* Zn2STe in P3m1: DFT (LDA) (remark: without LO-TO splitting) top zone-centre optical mode 312 cm-1
* zinc-blende indium arsenide in No. 216, -1.5% strain applied along the [111] axis: DFT (LDA) (remark: without LO-TO splitting) top zone-centre optical mode 219 cm-1 [experimental value: unstrained InAs (zinc blende, F-43m): highest zone-centre phonon = 218.7 cm⁻¹ (300 K, micro-Raman backscattering)]
* PbSn3Ge4 in Amm2: SevenNet-0 (machine-learned potential) (remark: without LO-TO splitting) top zone-centre optical mode 188 cm-1
* V2CSi in No. 166: PET-OMAD-S (machine-learned potential) (remark: without LO-TO splitting) top zone-centre optical mode 720 cm-1